First-principles data

rock salt lanthanum monosulfide by PBEsol -> electron-phonon coupling constant λ 0.349, electron MFP at 300 K 8.065 nm
C15 HfZn2 (Fd-3m) by r²SCAN -> electron-phonon coupling constant λ 0.712, electron MFP at 300 K 2.129 nm
antifluorite dirhodium phosphide by PBEsol -> electron-phonon coupling constant λ 0.177, electron MFP at 300 K 24.91 nm
fcc Ir (Fm-3m), at 10 GPa by r²SCAN -> electron-phonon coupling constant λ 0.397, electron MFP at 300 K 9.595 nm; vs experiment: Ir (Fm-3m) at ambient pressure: electron–phonon coupling constant = 0.34 (by McMillan's formula, inverted McMillan formula from Tc and the Debye temperature)
Cu3Au-type ScPt3 by r²SCAN -> electron-phonon coupling constant λ 0.333, electron MFP at 300 K 8.700 nm
TaRhCoAl (P4mm) by r²SCAN (remark: doubtful) -> electron-phonon coupling constant λ 0.653
fcc aluminum, under uniaxial strain of -1% in the [110] direction by PBEsol -> electron-phonon coupling constant λ 0.401, electron MFP at 300 K 23.47 nm; vs experiment: unstrained Al (Fm-3m): electron–phonon coupling constant = 0.39 (empirical value)